Task: estimate the DFT-r2SCAN result for Hf5MnRh4 (space group P4/mmm).
Answer: interband contribution to ε2 at 0.5 eV 45, interband contribution to ε2 at 0.75 eV 24, interband contribution to ε2 at 1 eV 21, interband contribution to ε2 at 1.25 eV 19, interband contribution to ε2 at 1.5 eV 17 and interband contribution to ε2 at 2 eV 14

Task: estimate the DFT-r2SCAN result for monoclinic LiScOS (space group P2₁/c).
Answer: mean atomic volume 14.9 Å³ per atom

Q: What does r²SCAN+rVV10 give for orthorhombic Bi₃Sb (space group Pmm2)?
A: The unscreened plasma frequency is 2.12 eV, the rms Fermi velocity ⟨v_F²⟩^(1/2) is 8.59 ×10⁵ m/s, the ρ·λ is 107 ×10⁻¹⁶ Ω m², the minimum plasma frequency is 1.04 eV, the plasma frequency along the direction where it is highest is 3.32 eV and the ρλ product along the best axis is 49.8 ×10⁻¹⁶ Ω m².

Q: What does DFT-r2SCAN give for fcc Pu?
A: The mean atomic volume is 23.8 Å³ per atom.
When it is measured, the volume is 24.89 Å³/atom (diffraction).